First-principles data

crystal  symmetry  case  method  remark  result  experiment
fluorite-type CoSi2  Fm-3m  +1.6% biaxial strain in the (001) plane, other dimensions held  rev-vdW-DF2  -  electronic density of states near the Fermi level (within about 0.2 eV) 0.369 states/eV per atom; average Fermi velocity 7.054 10⁵ m/s; E$_{strain}$ 7.607 meV per atom; average in-plane normal stress (+ tensile, − compressive) 5.703 GPa  -
Cd1 Mg1 Se2  R3m  -  PET-OMAD-S (machine-learned potential)  -  minimum optical phonon frequency ω$_{min}$ at the Γ point (imaginary modes negative) 37.98 1/cm  -
Ga1 In1 O3  R3c  ε_[0001] = +4.5%, uniaxial  HSE06@PBE  -  theoretical VBM–CBM gap 3.1 eV  unstrained Ga1 In1 O3 (β-Ga2O3 type, C2/m): band gap = 3.3 eV (approximate)
N5 Nb2 Ru1 Zr2  R3m  -  DFT (PBEsol)  -  enthalpy of formation -1.2 eV per atom  -
Ni1 O6 Ta2  P$\bar{1}$  -  PET-OMat-S (machine-learned potential)  -  volume 13 A^3/atom  Ni1 O6 Ta2 (P42/mnm): volume = 11.33 Å³/atom (diffraction)
NiHfO3  R-3  -  PET-OMat-S (machine-learned potential)  -  minimum optical phonon frequency ω$_{min}$ at the Γ point (imaginary modes negative) 119.9 1/cm  -
Al1 B1 N2  R3m  (0001) biaxial strain, ε = -1%  DFT (PBEsol)  without LO-TO splitting  top zone-centre optical mode 1025 1/cm  -
B1 ZnO  -  (111) biaxial strain, ε = -1%  SevenNet-l3i5 (machine-learned potential)  -  volume 10 A^3/atom  unstrained ZnO (P63mc): volume = 11.90 Å³/atom (293 K, diffraction)
SrSnBi2  I4/mmm  +1.6% uniaxial strain along [110], other dimensions held  BLYP  doubtful: it relaxed to a cell whose proportions differ from the given one's by over 8%  electronic density of states near the Fermi level (within about 0.2 eV) 0.431 states/eV per atom; E$_{strain}$ 1.137 meV per atom; uniaxial stress σ (positive in tension) 0.588 GPa  -
KNbO3  Pm-3m  +1.5% biaxial strain in the (001) plane  AM05  -  volume 13 A^3/atom  unstrained KNbO3 (P4mm): volume = 12.98 Å³/atom (diffraction)
AgSbS2  R3m  -  PET-OMat-S (machine-learned potential)  -  minimum optical phonon frequency ω$_{min}$ at the Γ point (imaginary modes negative) 14.52 1/cm  -
Ge3 N4  I$\bar{4}$3d  -  PET-MAD-S 1.6 (machine-learned potential)  -  volume 11 A^3/atom  -
TiFeO3  R3c  +0.5% biaxial strain in the (0001) plane  DFT (PBE)  -  net magnetization 0.0 Bohr magnetons per atom  -
In3 N8 Sc5  P3m1  in the In$_{3}$Ga$_{5}$N$_{8}$ lattice  DFT (PBEsol)  -  electron effective mass 0.31 mₑ  -
Pd1 Pt1 Se4  P2$_{1}$/c  ε_[001] = +2%, uniaxial  rev-vdW-DF2  -  E$_{strain}$ 3.894 meV per atom; uniaxial stress σ (positive in tension) 2.698 GPa  -
wurtzite ZnTe  -  -  SevenNet-l3i5 (machine-learned potential)  -  volume 30 A^3/atom  volume = 27.59 Å³/atom (diffraction)